Calculated properties

Hf3SnO8 [P3m1] by DFT-LDA -> theoretical band gap 3.77 eV
MoNbS2Se2 [R3m] by PBE+D3(BJ) -> density of states within about 0.2 eV of the Fermi level 0.450 states/eV per atom
matlockite (PbFCl) [P4/nmm], -1% biaxial strain in the (100) plane by PET-OMAD-S (machine-learned potential) -> volume 19.7 Å³ per atom [measured: unstrained PbFCl (P4/nmm): volume 20.40 Å³/atom (diffraction)]
GeSiO4 [Cmmm], +2.4% strain along [001], no Poisson relaxation by DFT (PBEsol) -> energy relative to the unstrained cell 8.595 meV/atom, uniaxial stress, positive in tension 13.54 GPa
SnHfSe4 [P4/mmm] by PBE+rVV10L -> density of states within about 0.2 eV of the Fermi level 0.584 states/eV per atom
Mg4CaSrSb4 [P2/m] by PBEsol+U -> theoretical band gap 0.72 eV
AlInO3 [R3] by SevenNet-l3i5 (machine-learned potential) -> formation energy -2.18 eV per atom
MoSSe [P-6m2], (0001)-plane biaxial strain: +2% by GLLB-SC -> mean electron effective mass 0.56 electron masses
AlInN2 [P3m1] by DFT (PBEsol) -> elastic constant C13 100.2 GPa, elastic constant C33 318.1 GPa, elastic constant C44 60.28 GPa, Poisson's ratio (Hill average) 0.303, Vickers hardness (empirical estimate) 11.06 GPa, longitudinal speed of sound in a polycrystal 6.890 km/s
rutile (TiO2), (001)-plane biaxial strain: +3.6% by DFT (PBEsol) -> energy relative to the unstrained cell 27.26 meV/atom, mean in-plane stress, positive in tension 11.32 GPa
GaScN2 [R-3m], ε_biax = +1% in the (0001) plane, all other strains zero by LAK -> theoretical band gap 2.13 eV
galena (PbS) [Fm-3m] by PET-OMAD-S (machine-learned potential) -> volume 25.7 Å³ per atom [measured: volume 26.15 Å³/atom (diffraction)]
In2Tl2IClBr2 [P4mm] by r2SCAN meta-GGA -> formation energy -0.89 eV per atom
In2CoAu6Pd [P3m1] by AM05 (remark: not the ground state) -> spin polarisation near the Fermi level -53.52 %, largest spin moment on one atom 1.798 μB
SbI3Cl8 [P-1] by r²SCAN+D3(BJ)-ATM -> lowest optical phonon at the zone centre (negative if imaginary) 40.41 cm⁻¹, mean electronic relative permittivity 4.025, long-wavelength refractive index (mean over directions) 2.006
FeLiCs2F6 [P-3m1], using the Rb2LiFeF6 cell parameters by DFT (PBE) -> largest spin moment on one atom 3.893 μB
Hg2CoHf3Y3 [Amm2], uniaxial strain ε = -0.8% along [010] by PET-OMat-S (machine-learned potential) -> volume 23.7 Å³ per atom
AlScO3 [I4/mcm] by DFT (PBE) -> volume 9.6 Å³ per atom [measured: AlScO3 (Pnma): volume 9.30 Å³/atom (293 K, diffraction)]
NbAlCr2Se6 [R3], ε_biax = +1.5% in the (0001) plane, all other strains zero by r2SCAN meta-GGA -> net magnetic moment 0.40 μB per atom
ZrPtP2 [P4/nmm] by DFT (PBEsol) (remark: without LO-TO splitting) -> highest zone-center phonon frequency 334 cm⁻¹
TaZnPb3P4 [P-43m], at p = 8 GPa by DFT (PBEsol) -> density of states within about 0.2 eV of the Fermi level 0.483 states/eV per atom
NiPtFe6 [P4/mmm], uniaxial strain ε = -0.75% along [110] by EAM (force field) (remark: doubtful: it relaxed to a cell whose proportions differ from the given one's by over 8%) -> energy relative to the unstrained cell 0.236 meV/atom, uniaxial stress, positive in tension -0.870 GPa
MoWS2Se2 [Cm], uniaxial strain ε = +2.4% along [001] by DFT (PBE) -> theoretical band gap 0.74 eV [measured: MoWS2Se2 (alloy, P63/mmc): optical gap 1.74 eV (nanostructure, UV-Vis absorbance)]
VMoTa2C4 [R-3m] by DFT (PBEsol) -> lattice constant a 3.085 Å, lattice constant c 29.86 Å, density 11.28 g/cm³, mean distance to the nearest neighbour 2.161 Å, shortest distance from C to its first shell of neighbours 2.124 Å, longest distance from C to its first shell of neighbours 2.201 Å
NiCoSi4 [C2/m], (001)-plane biaxial strain: -1.6% by SevenNet-l3i5 (machine-learned potential) -> energy relative to the unstrained cell 3.009 meV/atom, mean in-plane stress, positive in tension -2.285 GPa
LiNaSO [P3m1], at p = 20 GPa by DFT (PBE) -> lattice constant a 3.597 Å, lattice constant c 8.658 Å, density 2.669 g/cm³, mean distance to the nearest neighbour 1.870 Å, shortest distance from Na to its first shell of neighbours 2.095 Å, longest distance from Na to its first shell of neighbours 2.496 Å
tetragonal NbKO3, (001)-plane biaxial strain: -2.4% by HSE06@PBE -> theoretical smallest direct gap 4.539 eV
W2S3Se, sheet, +1.5% uniaxial strain along a shortest lattice vector, other dimensions held by DFT (PBEsol) (remark: doubtful) -> ionization potential 5.39 eV
SnGeSi [P3m1], uniaxial strain ε = -3% along [11-20] by DFT (PBEsol) -> theoretical band gap 0.00 eV
NbCrN2 [P-6m2], spin polarization neglected by DFT (PBE) -> density of states within about 0.4 eV of the Fermi level 0.641 states/eV per atom
Ga3InTe4 [P3m1] by PBE+rVV10L -> volume 32.3 Å³ per atom
NbNaO3 [Amm2] by GW (G0W0@PBE) -> theoretical smallest direct gap 4.364 eV [measured: NbNaO3 (Pbcm): smallest direct gap 4.45 eV (295 K, spectroscopic ellipsometry)]